Computed values

Ga4PdSr (#63) by SOGGA11 -> atomic volume 21.0 Å³/atom
AlLaMgPd2 (#129) by GGA-PBEsol -> atomic volume 20.2 Å³/atom
Al2Se4Zn (#121) by PET-MAD-S 1.6 (machine-learned potential) -> atomic volume 24.0 Å³/atom [experiment: Al2Se4Zn (I-4): volume = 23.58 Å³/atom (diffraction)]
CuInSe4Sn (#74) by GGA-PBEsol -> atomic volume 23.7 Å³/atom
Zr6B3N2 (C2/m) by GGA-PBEsol -> atomic volume 14.4 Å³/atom
LiAgCu16 (C2/m) by GGA-PBEsol -> atomic volume 11.7 Å³/atom
La2Rh5B4 (Fmmm) by r²SCAN -> atomic volume 14.3 Å³/atom [experiment: volume = 14.17 Å³/atom (diffraction)]
CuF6Pt (#148) by SevenNet-l3i5 (machine-learned potential) -> atomic volume 12.8 Å³/atom [experiment: CuF6Pt (P-1): volume = 12.28 Å³/atom (diffraction)]
Hg7Se4Te4Zn (#156) by GGA-PBEsol -> atomic volume 30.9 Å³/atom
Ag8Y (#139) by PET-MAD-S 1.6 (machine-learned potential) -> atomic volume 18.6 Å³/atom
Cs2HOCl (P21/m) by HSE -> atomic volume 29.5 Å³/atom
CoCu5Y6 (#71) by MACE-MPA-0 (machine-learned potential) -> atomic volume 20.9 Å³/atom
La3YPtCu3 (Pmm2) by r2SCAN+rVV10 -> atomic volume 23.9 Å³/atom
Ca3SO5 (Imm2) by GGA-PBEsol -> atomic volume 14.0 Å³/atom
CuIrS3 (#12) by SevenNet-l3i5 (machine-learned potential) -> atomic volume 16.8 Å³/atom
Hf2N4Zr3 (#164) by MACE-MPA-0 (machine-learned potential) -> atomic volume 13.3 Å³/atom
MnFe4 (I4/mmm) by GGA-PBEsol -> atomic volume 10.8 Å³/atom
As2PtY2 (#186) by r²SCAN -> atomic volume 22.2 Å³/atom
CaRb2S2Se2Zn2 (#8) by r2SCAN+D4 -> atomic volume 26.3 Å³/atom
CoCu3NiRuW2 (#12) by HSE (remark: doubtful) -> atomic volume 13.0 Å³/atom
F5LuSr (#15) by HSE -> atomic volume 13.5 Å³/atom
AlIn2NP2 (#44) by MACE-MPA-0 (machine-learned potential) -> atomic volume 19.9 Å³/atom
MnAu2Ga (Fm-3m) by PET-OMat-S (machine-learned potential) -> atomic volume 16.6 Å³/atom
SSiY2 (#141) by r²SCAN -> atomic volume 23.3 Å³/atom